Calculated properties

compound & symmetry & system & measured & method & average volume per atom [Å³ per atom] \\
\hline
AcVO4 & Cmcm & no spin & - & DFT (r2SCAN) & 16.2 \\
Hf2ZrIn2N2 & R-3m & - & - & DFT (r2SCAN) & 16.6 \\
Li$_5$Mn$_6$O$_{16}$ & R32 & - & - & DFT (r2SCAN) & 9.8 \\
Sr$_{23}$BeZr$_4$O$_{32}$ & Cm & - & - & PBE0 & 17.3 \\
Cu$_7$Al$_2$O$_{10}$ & P$\bar{1}$ & - & - & r2SCAN+U+rVV10 & 10.1 \\
spinel MgRh$_2$O$_4$ & Fd$\bar{3}$m & no spin & MgRh2O4 (Fd-3m): volume 11.08 Å³/atom (diffraction) & DFT (r2SCAN) & 11.2 \\
L10 NiPt & P4/mmm & - & - & OFR2 & 12.9 \\
R8 tin & - & - & Sn (I41/amd): volume 27.05 Å³/atom (diffraction) & DFT-PBEsol & 30.2 \\
ScNiB$_3$ & P3m1 & - & - & DFT (r2SCAN) & 9.3 \\
ScMg$_4$NbRh$_4$ & Cmmm & - & - & DFT (r2SCAN) & 16.7 \\
LiCu$_3$Zr$_2$O$_6$ & C2/m & - & - & DFT (r2SCAN) & 13.0 \\
HfTi$_2$Nb$_2$C$_4$As & P6$_3$/mmc & - & - & DFT (r2SCAN) & 12.2 \\
Sc$_6$Ti$_6$Ta$_4$C$_{15}$ & Im$\bar{3}$m & - & - & DFT (r2SCAN) & 11.5 \\
Ba2MgH6 & P-3m1 & - & - & r2SCAN+rVV10 & 13.9 \\
W$_4$Al$_3$B$_4$ & Immm & - & - & DFT (r2SCAN) & 11.3 \\
Gd$_3$GeO$_5$N & Cmc2$_1$ & - & - & DFT (r2SCAN) & 14.0 \\
KSc$_8$Ta$_4$C$_8$Cl$_8$ & R$\bar{3}$m & - & - & DFT (r2SCAN) & 17.5 \\
fergusonite YNbO4 & C2/c & - & volume 12.22 Å³/atom (diffraction) & hybrid DFT (HSE06) & 12.2 \\
magnesium telluride (MgTe) & F$\bar{4}$3m & - & MgTe (P63mc): volume 32.42 Å³/atom (diffraction) & DFT (r2SCAN) & 33.8 \\
La$_6$Pt$_4$Sn$_3$ & I4/mcm & - & - & DFT (r2SCAN) & 27.9 \\
KHf$_{20}$Ta$_6$C$_{24}$Se$_4$ & P2/m & - & - & DFT (r2SCAN) & 13.7 \\
selenium(IV) oxide (SeO$_2$) & P4$_1$2$_1$2 & - & SeO2 (P42/mbc): volume 14.65 Å³/atom (173 K, diffraction) & r2SCAN+rVV10 & 13.9 \\
Th$_3$As$_4$ & Pnma & - & - & r2SCAN+rVV10 & 26.9 \\
Li$_6$Mg$_5$Sb$_4$O$_{16}$F$_4$ & I$\bar{4}$ & - & - & DFT (r2SCAN) & 11.1 \\